DFT results

SnSiGe$_2$ (Pm), under biaxial strain of +0.75% in the (100) plane by PW91 => density of states within about 0.4 eV of the Fermi energy 0.063 states/eV per atom
AgTlI$_2$ (I4/mcm), under biaxial strain of +1% in the (001) plane by SevenNet-0 (machine-learned potential) (remark: without LO-TO splitting) => ω$_{max}$(Γ) 104 cm-1
titanium dioxide (P3$_2$21) by DFT-PBE => calculated direct gap E$_g$,dir 3.492 eV [experiment: TiO2 (anatase, I41/amd): smallest direct gap 3.98 eV (experiment quoted from earlier work)]
InGaS$_2$ (R3m) by DFT (LDA) => average electron effective mass 0.13 mₑ
defect chalcopyrite cadmium indium telluride by DFT-PBE (remark: doubtful) => average electronic part of the relative permittivity 9.772, direction-averaged n(0) 3.126
K$_2$ClI (R$\bar{3}$m) by RPBE => atomic volume 43 Å3/atom
Sr$_2$CoB$_2$O$_6$ (P2$_1$/c) by DFT-r2SCAN => highest spin moment of any atom 2.650 μB
Fe$_2$Co$_3$Pt$_3$ (P$\bar{4}$m2), under biaxial strain of +1.6% in the (001) plane by AM05 => magnetization M 1.5 Bohr magnetons per atom
SiPSe$_3$ (P2$_1$/c) by vdW-DF2 (remark: doubtful: it relaxed to a cell whose proportions differ from the given one's by over 8%) => ΔE$_f$ 0.0 eV/atom
SnF2 (P41212), started as P212121 by PET-OMat-S (machine-learned potential) => atomic volume 19 Å3/atom [experiment: SnF2 (P212121): volume 18.11 Å³/atom (diffraction)]
CdAl$_2$CSi (P3m1), at a pressure of 3 GPa by PW91 (remark: doubtful) => density of states within about 0.2 eV of the Fermi energy 0.382 states/eV per atom
zinc sulfate (F$\bar{4}$3m) by DFT-PBE (remark: doubtful) => reciprocal of the direction-averaged inverse hole effective mass 6.143 mₑ
LiMg$_2$Zn (Fm$\bar{3}$m) by LAK => atomic volume 18 Å3/atom
SnSiO4 (Cmmm) by vdW-DF-cx => calculated E$_{gap}$ 1.5 eV
Sc$_2$Ge$_2$Se$_5$ (P$\bar{3}$m1) by DFT (LDA) => ΔE$_f$ -1.0 eV/atom
neodymium oxyselenide (P$\bar{3}$m1), under biaxial strain of +2% in the (0001) plane by DFT-PBE => strain component in the direction normal to (0001) -1.127 %
InGaSe$_3$ (P6$_3$/mmc) by PET-MAD-S 1.6+D3(BJ) (machine-learned potential) (remark: without LO-TO splitting) => ω$_{max}$(Γ) 271 cm-1
TaNb$_3$C$_4$ (Pmm2), under biaxial strain of +1.2% in the (100) plane by PET-MAD-S 1.6 (machine-learned potential) => E$_{strained}$ − E$_{unstrained}$ 5.699 meV/atom, mean in-plane normal stress in the tension-positive convention 6.463 GPa
HgSiNP (P3m1), [11$\bar{2}$0] axis strained uniaxially by -1.5% by DFT-PBE => average strain perpendicular to the loading direction 0.354 %
MnFePtCo$_5$ (Pmmm) by DFT-PBEsol (remark: doubtful) => density of states within about 0.2 eV of the Fermi energy 1.474 states/eV per atom, spin polarization ratio near the Fermi energy -5.44 %
AlCNi$_3$ (Pm$\bar{3}$m), (001) in-plane biaxial strain of -2.25%, no out-of-plane cell relaxation by DFT-PBEsol => calculated E$_{gap}$ 0.0 eV
zinc metasilicate (Imm2) by DFT-PBEsol => ΔE$_f$ -2.2 eV/atom [experiment: ZnSiO3 (phase not stated): formation enthalpy -1260 kJ/mol (298 K)]
CsCl-type silver fluoride, under biaxial strain of -1% in the (001) plane by SCAN => atomic volume 13 Å3/atom [experiment: unstrained AgF (Fm-3m): volume 14.89 Å³/atom (diffraction)]
CdNiCr2O6 (P1) by PBE+U => ΔE$_f$ -1.7 eV/atom
WMo (Cmme), under biaxial strain of +2% in the (010) plane by DFT (LDA) => density of states within about 0.2 eV of the Fermi energy 0.559 states/eV per atom, mean magnitude of the group velocity on the Fermi surface 7.111 10⁵ m/s
Cu$_2$SbI (P3m1), same cell size and shape as Cu$_2$SbBr by DFT (LDA) => density of states within about 0.4 eV of the Fermi energy 0.396 states/eV per atom
K$_4$MnPtF$_{12}$ (R$\bar{3}$m) by DFT-PBE => a-axis lattice constant 5.962 angstrom, cell length c 29.23 angstrom, D$_{calc}$ 3.512 g/cm3, average nearest-neighbor distance 2.135 angstrom
Rb$_3$TiF$_7$ (P4/mbm), [100] axis strained uniaxially by -1% by DFT-PBE => atomic volume 19 Å3/atom [experiment: unstrained Rb3TiF7 (P4/mbm): volume 18.28 Å³/atom (diffraction)]
BP (P63/mmc), +1% uniaxial strain along [1-100], other dimensions held by DFT (LDA) => E$_{strained}$ − E$_{unstrained}$ 1.931 meV/atom, σ (uniaxial, tension positive) 4.214 GPa
Cs$_2$ZnSeSO$_6$ (R$\bar{3}$m), R$\bar{3}$m-ordered, unlike-pair fraction 100% by PBE+D3(BJ) => average electron effective mass 0.54 mₑ
Fe$_3$Co$_2$ (C2/m), under biaxial strain of -1% in the (010) plane by DFT-PBE => maximum distance from Co to its first-shell neighbors 2.470 angstrom, strain component in the direction normal to (010) 1.235 %
PdNi$_3$SiGe$_3$ (Pm), [100] axis strained uniaxially by +3.6% by DFT (LDA) => a-axis lattice constant 5.522 angstrom, unit-cell edge length b 3.330 angstrom, cell length c 5.782 angstrom, D$_{calc}$ 8.254 g/cm3, average nearest-neighbor distance 2.336 angstrom, minimum distance from Ni to its nearest neighbors 2.277 angstrom